Computed values

Formula  Symmetry  Functional  Volume [Å³/atom]  experiment
Ga4SeS5  Cm  MACE-MPA-0+D3(BJ) (machine-learned potential)  21  -
monoclinic BaCaPdO4  P2/m  vdW-DF3-opt1  17  -
CuTlSe2  I-42d  PET-OMAD-S (machine-learned potential)  25  volume 24.81 Å³/atom (diffraction)
tetragonal Ag2ZnI4 (silver tetraiodozincate)  P-42m  PET-MAD-S 1.6 (machine-learned potential)  36  -